Calculated properties

Calculations on VCa2N3 (Cmc21, no. 36) with BEEF-vdW yield a calculated widest gap near the Fermi level of 1.876 eV and a calculated gap between filled and empty levels of 1.876 eV.
With HSE, we obtain for In on the Hg site (InHg) in HgCu2SiS4 (Pmn21, no. 31) (1 in 4) a calculated widest gap near the Fermi level of 1.186 eV and a calculated gap between filled and empty levels of 0.000 eV.
With r2SCAN+D3(BJ)-ATM, we obtain for a neutral vacant Te site (VTe) (next to 4 Sc) in Cu2Sc3CsTe6 (C2/m, no. 12) (36-atom cell) (remark: doubtful: the moment doesn't fit the electron count, so bands are partly filled on this k-mesh) a calculated widest gap near the Fermi level of 0.247 eV and a calculated gap between filled and empty levels of 0.000 eV.
With DFT-LDA, we obtain for α-lanthanum metaborate a calculated widest gap near the Fermi level of 4.762 eV and a calculated gap between filled and empty levels of 4.762 eV.
Calculations on a neutral native Na interstitial (Na_{i}) in Na5H4F (R-3m, no. 166) (30-atom cell) with r2SCAN+D4 (remark: doubtful) yield a calculated widest gap near the Fermi level of 3.696 eV.
Calculations on Sn substituting for Nb in NbVO5 (C2/m) (1 in 6) with r²SCAN yield a calculated widest gap near the Fermi level of 1.881 eV and a calculated gap between filled and empty levels of 1.881 eV.
Calculations on ScAgZrS4 (Imma) with GGA-PBEsol yield a calculated widest gap near the Fermi level of 0.334 eV and a calculated gap between filled and empty levels of 0.334 eV.
Calculations on Mg on the Zn site (MgZn) in cubic zinc peroxide (12.5% Mg) with DD-RSH-CAM yield a calculated widest gap near the Fermi level of 6.852 eV and a calculated gap between filled and empty levels of 6.852 eV. Experiment gives ZnO2 (Pa-3) a band gap of 4.5 eV (nanostructure, optical measurement).
Calculations on Ga on the Sn site (GaSn) in SnInAgTe4 (I-4, no. 82) (1 in 5) with r²SCAN yield a calculated widest gap near the Fermi level of 0.972 eV and a calculated gap between filled and empty levels of 0.000 eV.
Calculations on TeSe2 (C2, no. 5) with HSE06+D3(BJ) yield a calculated widest gap near the Fermi level of 1.226 eV and a calculated gap between filled and empty levels of 1.226 eV.
Calculations on Cd on the Zn site (CdZn) in ZnSb2 (P43212, no. 96) (1 in 8) with vdW-DF2 yield a calculated widest gap near the Fermi level of 0.286 eV and a calculated gap between filled and empty levels of 0.286 eV.
With DD-RSH-CAM, we obtain for Sn on the Bi site (SnBi) in BiAuKRb (Ama2, no. 40) (1 in 8) (remark: doubtful) a calculated widest gap near the Fermi level of 0.732 eV.